DFT results

compound & space group & experiment & theory & volume [Å³/atom] \\
\hline
K2EuSiSe5 & P21/c & volume 28.44 Å³/atom (171 K, diffraction) & GGA-PBE & 29 \\
rock-salt ScN & - & volume 11.39 Å³/atom (diffraction) & SCAN & 11 \\